We ran r2SCAN+D3(BJ) on magnesium monosulfide (P4/nmm) and found that its volume is 20 Å3/atom. Measurements on MgS (Fm-3m) find a volume of 17.61 Å³/atom (diffraction).

We ran PBEsol on VMn₃In₂C₂ (P3m1) and found that its B0 is 155 GPa.

When RbAgS (P6₃/mmc) is calculated with GAM, the B0 is 27 GPa.

When Mn2WCo3Pt3Ni3 (P-1) is calculated with r2SCAN, the net magnetic moment μ is 1.2 μB per atom.

We ran HISS on Heusler ScPd₂In (Fm3̄m) and found that its calculated energy band gap is 0.0 eV.

When caesium azide (P4/mmm) is calculated with r2SCAN, the volume is 23 Å3/atom.

When CuInNO (Pmc2₁) is calculated with r2SCAN, the volume is 13 Å3/atom.

We ran vdW-DF3-opt2 on Ag2CuSnS4 (I-4) and found that its volume is 22 Å3/atom.